[DFT-HSE06] monoclinic KMn₄AsSe₃ in Pm: energy of formation = -0.95 eV/atom
[DFT-PBE] Ta4RhB4 in Immm: computed band gap = 0.00 eV
[r²SCAN+rVV10] triclinic TaI₃Br in P1̄: energy of formation = -0.66 eV/atom
[r²SCAN+rVV10] K2PdF6 in P-3m1: volume = 14.0 Å³/atom; vs expt.: volume 14.68 Å³/atom (diffraction)
[r²SCAN+U] orthorhombic MnFeSiO₄ in Pnma: energy of formation = -2.37 eV/atom
[the learned potential PET-MAD, at its own relaxed structure and not DFT's] orthorhombic Na₂P₃ in Fmmm: volume by a learned potential = 21.89 Å³ per atom, formation energy by a learned potential = -0.429 eV per atom, energy above rivals by a learned potential = 20 meV per atom
[r²SCAN+U] triclinic LiFe(AsO₄)(OH) in P1̄: computed least direct gap = 2.91 eV
[r²SCAN+U] rhombohedral SrLaFe₂O₆ in R3̄: energy of formation = -2.55 eV/atom